{"formula": "cubic Cr3Sn", "sg": "Pm-3n", "case": "fixed Cr3Al cell", "xc": "DFT-HSE06", "magnetic moment [μB per atom]": 0.00}
{"formula": "monoclinic Se6SrW2", "sg": "C2/m", "xc": "HSEsol", "theoretical energy band gap [eV]": 0.94}
{"formula": "CdSe", "sg": "R3m", "xc": "PET-MAD-S 1.6 (machine-learned potential)", "atomic volume [Å3/atom]": 28.9, "measured": "CdSe (P63mc): volume = 28.05 Å³/atom (diffraction)"}
{"formula": "tetragonal CrFe3Nb4", "sg": "P4/mmm", "xc": "DFT-PBEsol", "atomic volume [Å3/atom]": 14.0}
{"formula": "orthorhombic CaN3Ru", "sg": "Cmcm", "xc": "DFT (LDA)", "remark": "doubtful: it includes the strain energy of another functional's geometry", "formation enthalpy [eV/atom]": -0.47}
{"formula": "monoclinic Na2ScSe4Ti", "sg": "P2/m", "xc": "DFT-PBEsol", "magnetic moment [μB per atom]": 0.12}
{"formula": "monoclinic BiNbO4", "sg": "C2/c", "case": "biaxial ε∥ = -0.75%, (010) plane", "xc": "DFT-HSE06", "theoretical smallest direct gap [eV]": 3.864, "strain energy [meV atom⁻¹]": 1.577, "average in-plane stress (tensile positive) [GPa]": -2.305, "measured": "BiNbO4 (P-1): optical gap = 3.36 eV (at an unstated temperature, by diffuse reflectance, on a polycrystal)"}
{"formula": "wolframite-type MgO4W", "sg": "P2/c", "xc": "DFT-HSE06", "theoretical smallest direct gap [eV]": 4.851, "measured": "optical gap = 4.17 eV (at an unstated temperature, by ultraviolet–visible spectroscopy, on a sample made by solid-state reaction)"}